First-principles data

ErPt2 (Fd-3m) by r2SCAN0 -> mean atomic volume 18.0 Å^3/atom; vs observed: volume = 18.11 Å³/atom (diffraction)
η-carbide-type Ni2OTi4 by r2SCAN+D4 -> mean atomic volume 12.7 Å^3/atom; vs observed: volume = 12.98 Å³/atom (diffraction)
chalcopyrite CdP2Sn (I-42d) by RPBE -> formation energy from the elements -0.13 eV/atom; vs observed: formation enthalpy = -89.8 kJ/mol
hexagonal La2O2S (P-3m1) by BEEF-vdW -> cell parameter a 4.082 angstrom, c-axis lattice parameter 6.994 angstrom; vs observed: a = 4.045 Å (hexagonal)
CsI3Sn (Pnma), using the r2SCAN-rVV10 relaxed structure by LAK (remark: it relaxed far from the starting structure) -> calculated minimum direct band gap 0.87 eV
Na2MnGe2Se6 (I4/mcm) by r2SCAN+D3 (remark: D3 may have made this false) -> spin moment of manganese 4.29 μB
CsBiGeS4 (P21/c) by revTPSS -> mean atomic volume 29.2 Å^3/atom; vs observed: volume = 28.72 Å³/atom (153 K, diffraction)
B8Na2O13 (P2_1/c) by vdW-DF3-opt2 -> mean atomic volume 10.3 Å^3/atom; vs observed: volume = 10.47 Å³/atom (diffraction)
CaI2 (P-3m1) by hybrid DFT (HSE06) -> formation energy from the elements -1.81 eV/atom; vs observed: formation enthalpy = -533.5 kJ/mol (single crystal, 298 K)
InKSe2 (C2/c) by B3LYP -> calculated band gap E_g 2.58 eV; vs observed: InKSe2 (C2/c): band gap = 2.71 eV (film, UV/visible spectroscopy)
hcp Sc by r2SCAN+D3 -> cell parameter a 3.265 angstrom, c-axis lattice parameter 5.294 angstrom; vs observed: a = 3.309, c = 5.268 Å (hexagonal close packed, 298 K, average of several determinations)
BKO2 (R-3c) by BEEF-vdW -> cell parameter a 12.984 angstrom, c-axis lattice parameter 7.523 angstrom; vs observed: a = 12.79, c = 7.33 Å